We ran r2SCAN+D3(BJ)-ATM on Rb4K2OTe2 (I4/mmm) and found that its static k value is 8.4.

We ran PBEsol on La2AgAuIn2Ga4 (C2) ((001) in-plane biaxial strain of -1.6%) and found that its frequency of the lowest Γ-point optical mode (negative values denote imaginary frequencies) is 45.51 cm-1.

We ran r2SCAN+rVV10 on BaSrGe4As4 (P2/m) (fixed BaSrGe4P4 cell) (remark: without LO-TO splitting) and found that its highest optical phonon frequency at Γ is 241 cm-1.

When TiMoGeC3 (P3m1) is calculated with PBEsol, the ΔEf is 0.27 eV/atom.

When SbRuO3 (R3c) is calculated with PBEsol, the ΔEf is -0.95 eV/atom.

When AgSO4 (P-1) (-3% biaxial strain in the (010) plane) is calculated with r2SCAN, the mean atomic volume is 13.3 Å^3/atom.

When CaSr3Zn2 (P4mm) (on the lattice of BaSr3Zn2) is calculated with r2SCAN, the phonon resistivity ρph perpendicular to c at T = 300 K is 29.41 micro-ohm cm, the phonon resistivity ρph parallel to c at T = 300 K is 30.07 micro-ohm cm, the EPC constant λ is 0.306 and the mean free path of electrons at 300 K is 7.727 nm.

When W3Cu (Pm-3n) is calculated with PET-OMAD-S (machine-learned potential), the B0 is 258 GPa.

We ran r2SCAN+rVV10 on CoPtSe4 (P2/m) (uniaxially strained by -3% along [010]) (remark: without LO-TO splitting) and found that its highest optical phonon frequency at Γ is 285 cm-1.

When GaBiS2 (P2/c) is calculated with PBEsol, the Debye temperature (elastic) is 216.9 K.

When ZrGe2O6 (P-31m) is calculated with r2SCAN, the lattice parameter along the a axis is 4.871 Å, the c is 4.579 Å, the density ρ is 5.868 g/cm3, the avg. NN distance rNN is 1.915 Å, the smallest first-neighbour distance of zirconium is 2.127 Å and the longest Zr bond length in the first coordination shell is 2.127 Å.

We ran rVV10 on In4O4I3Br (Cm) and found that its orientationally averaged effective hole mass (harmonic average) is 0.668 m0.

When chalcopyrite ZnSiSb2 is calculated with r2SCAN+D3(BJ)-ATM (remark: doubtful), the me* is 0.16 m0.

When YCoAl5 (P4/mmm) is calculated with OFR2, the ΔEf is -0.49 eV/atom.

We ran PET-MAD-S 1.6+D3(BJ) (machine-learned potential) on Fr2Rb2Ag4TeSe3 (Cm) and found that its transverse acoustic velocity vT in polycrystalline form is 1.529 km/s and its Debye temperature (elastic) is 159.6 K.

We ran HSE12 on Co2Al2Ge (P-3m1) and found that its frequency of the lowest Γ-point optical mode (negative values denote imaginary frequencies) is 168.2 cm-1.

When BaCu2S2 (I41/amd) ((001) in-plane biaxial strain of -1%) is calculated with r2SCAN, the frequency of the lowest Γ-point optical mode (negative values denote imaginary frequencies) is 30.49 cm-1, the average high-frequency dielectric constant is 5.427 and the orientationally averaged refractive index in the long-wavelength limit is 2.330.

When LaPtTe (P-6m2) is calculated with HSE06, the elastic stiffness c13 is 57.06 GPa, the elastic stiffness c33 is 105.4 GPa, the elastic stiffness c44 is 47.95 GPa, the Poisson's ratio from the Hill-averaged bulk and shear moduli is 0.294, the isotropic aggregate VP is 3.898 km/s and the transverse acoustic velocity vT in polycrystalline form is 2.106 km/s.

When AuSn2Bi3 (Cc) is calculated with HSE06, the ΔEf is 0.10 eV/atom.

We ran HSE06 on LaNiAs (P63/mmc) (remark: without LO-TO splitting) and found that its highest optical phonon frequency at Γ is 217 cm-1.

When KSrCO3F (P-6m2) ((0001) in-plane biaxial strain of -3%) is calculated with HSE06@PBE, the calculated minimum direct energy gap is 6.051 eV. Experiment gives unstrained KSrCO3F (P-6m2) an optical gap of 6.36 eV (single crystal, UV transmission cut-off wavelength).

When Li2SrTe2 (P-3m1) is calculated with PBEsol (remark: without LO-TO splitting), the highest optical phonon frequency at Γ is 315 cm-1.

When Cd2I3Cl3 (C2) (+1% biaxial strain in the (001) plane) is calculated with PBEsol (remark: without LO-TO splitting), the highest optical phonon frequency at Γ is 260 cm-1.

We ran HSE06 on Hf2NbIrO8 (Cmm2) and found that its calculated bandgap is 1.95 eV.

When CsRbAgSb (Ama2) ((001) in-plane biaxial strain of +3%) is calculated with r2SCAN, the static k value is 12.1.

When TiNBr (R-3m) is calculated with r2SCAN+D3(BJ) (remark: without LO-TO splitting), the highest optical phonon frequency at Γ is 649 cm-1.

When R-Nb2O5 is calculated with TM, the mean atomic volume is 14.1 Å^3/atom. When it is measured, the volume is 14.64 Å³/atom (diffraction).

We ran optPBE-vdW on MgZnSe2 (R3m) and found that its me* is 0.13 m0.

When Ti2N2S (P-3m1) is calculated with PET-OMAD-S (machine-learned potential), the B0 is 177 GPa.

We ran PBEsol on ZrSc7Sb4 (I-42m) and found that its B0 is 83 GPa.

When ZrRu2Si2 (I4/mmm) is calculated with r2SCAN, the mean atomic volume is 15.5 Å^3/atom.

When CaYIrRh3 (R3m) is calculated with PET-OMAD-S (machine-learned potential), the B0 is 159 GPa.